Computed values

compound  space group  system  theory  remark  result  expt.
B2 CoAl  Pm-3m  -  LDA  without LO-TO splitting  highest-frequency Γ mode without LO–TO splitting 347 1/cm  -
WAg3  I4/mmm  -  GGA-PBE  -  ΔHf 0.84 eV atom⁻¹  -
Bi4S3Te3  Cm  +0.8% biaxial strain in the (100) plane  PBE+D3(BJ)  -  cell volume per atom 29.5 A^3/atom  -
tantalum pentoxide (Ta2O5)  Cmmm, orthorhombic  -0.5% biaxial strain in the (100) plane  HSE06@PBE  -  calculated energy band gap 3.98 eV  unstrained Ta2O5 (phase not stated): band gap = 3.85 eV (crystalline)
TaLi2AsO6  R-3, rhombohedral  -  r2SCANh  -  calculated Eg^dir 4.411 eV  -
ZnCuMgO3  P3m1, trigonal  -  MACE-MPA-0 (machine-learned potential)  -  bulk modulus B0 116 GPa  -
HfZr2N3  P-3m1  -  GGA-PBEsol  -  cell volume per atom 11.6 A^3/atom  -
Co2NiSiGe  P-6m2, hexagonal  -1.5% biaxial strain in the (0001) plane  GGA-PBE  -  cell volume per atom 12.1 A^3/atom  -
NbSSe  R3m, rhombohedral  -  rev-vdW-DF2  -  near-Fermi-level density of states (DOS, window half-width ≈ 0.2 eV) 0.893 states/eV per atom; average Fermi velocity 2.308 10⁵ m/s  -
β-RuNb  -  -  GGA-PBE  -  near-Fermi-level density of states (DOS, window half-width ≈ 0.2 eV) 1.623 states/eV per atom; average Fermi velocity 3.269 10⁵ m/s  -
ordered Zr0.5Hf0.5O2  I-4m2, tetragonal  -  GW (G0W0 from PBE)  -  calculated Eg^dir 6.056 eV  -
Ru2Ge3  P-4c2  +1.5% biaxial strain in the (001) plane  SevenNet-0 (machine-learned potential)  -  cell volume per atom 15.9 A^3/atom  unstrained Ru2Ge3 (P-4c2): volume = 14.76 Å³/atom (diffraction)